DFT results

According to r2SCAN meta-GGA, Ca7GeN6 (Pbcn) (remark: without LO-TO splitting) has a highest Γ-point phonon frequency of 715 cm⁻¹.

At the r2SCAN meta-GGA level, Zn2Sn3O8 (C2/m) (remark: without LO-TO splitting) shows a highest Γ-point phonon frequency of 649 cm⁻¹.

At the r2SCAN meta-GGA level, CaY4Si3O13 (P63) (remark: without LO-TO splitting) shows a highest Γ-point phonon frequency of 1049 cm⁻¹.

At the r2SCAN meta-GGA level, BaSrW2O8 (I-4m2) (remark: without LO-TO splitting) shows a highest Γ-point phonon frequency of 971 cm⁻¹.

At the r2SCAN meta-GGA level, Sr(NO3)2 (Fdd2) (remark: without LO-TO splitting) shows a highest Γ-point phonon frequency of 1477 cm⁻¹.

According to r2SCAN meta-GGA, Nb2O2(Se2O5)(SeO3)2 (Pc) (remark: without LO-TO splitting) has a highest Γ-point phonon frequency of 974 cm⁻¹.

According to r2SCAN meta-GGA, SrAl4S7 (Pmn21) (remark: without LO-TO splitting) has a highest Γ-point phonon frequency of 552 cm⁻¹.

According to r2SCAN meta-GGA, CuPS3 (P42/mnm) (remark: without LO-TO splitting) has a highest Γ-point phonon frequency of 572 cm⁻¹.

According to r2SCAN+rVV10, Mg3BiSb (P3m1) (remark: without LO-TO splitting) has a highest Γ-point phonon frequency of 249 cm⁻¹.

According to r2SCAN+rVV10, Nb2Te3 (C2/m) (remark: without LO-TO splitting) has a highest Γ-point phonon frequency of 247 cm⁻¹.

At the r2SCAN meta-GGA level, Pd5TlAs (P4/mmm) (remark: without LO-TO splitting) shows a highest Γ-point phonon frequency of 227 cm⁻¹.

According to r2SCAN+U, FeRuO4 (I41md) (remark: without LO-TO splitting) has a highest Γ-point phonon frequency of 748 cm⁻¹.

According to PBEsol+U, Sr2BiIrO6 (R-3) (remark: without LO-TO splitting) has a highest Γ-point phonon frequency of 642 cm⁻¹.

At the r2SCAN meta-GGA level, CsZr2(PO4)3 (R-3c) (remark: without LO-TO splitting) shows a highest Γ-point phonon frequency of 1217 cm⁻¹.

At the r2SCAN+U level, SrCa3Mn2O8 (P4mm) (remark: without LO-TO splitting) shows a highest Γ-point phonon frequency of 662 cm⁻¹.

According to r2SCAN meta-GGA, Ba3Nb16O23 (Cmmm) (remark: without LO-TO splitting) has a highest Γ-point phonon frequency of 596 cm⁻¹.

At the r2SCAN meta-GGA level, Li8SiO6 (P63cm) (remark: without LO-TO splitting) shows a highest Γ-point phonon frequency of 936 cm⁻¹.

According to r2SCAN+U, MnCrTiO6 (P42nm) (remark: has imaginary modes; without LO-TO splitting) has a highest Γ-point phonon frequency of 798 cm⁻¹.

At the r2SCAN meta-GGA level, Rb2Pd3S4 (Fmmm) (remark: without LO-TO splitting) shows a highest Γ-point phonon frequency of 356 cm⁻¹.

According to r2SCAN meta-GGA, CaSnO3 (Pnma) (remark: without LO-TO splitting) has a highest Γ-point phonon frequency of 725 cm⁻¹.

According to r2SCAN meta-GGA, anglesite (PbSO4) (Pnma) (remark: has imaginary modes; without LO-TO splitting) has a highest Γ-point phonon frequency of 1210 cm⁻¹. Experiment gives it a highest zone-centre phonon of 1157 cm⁻¹ (Raman).

According to r2SCAN+U, Mn3TeO8 (P1) (remark: without LO-TO splitting) has a highest Γ-point phonon frequency of 739 cm⁻¹.

At the r2SCAN+U level, CuCoCrO4 (P4122) (remark: without LO-TO splitting) shows a highest Γ-point phonon frequency of 667 cm⁻¹.

At the r2SCAN+U level, CsNi2F6 (Fd-3m) (remark: without LO-TO splitting) shows a highest Γ-point phonon frequency of 529 cm⁻¹.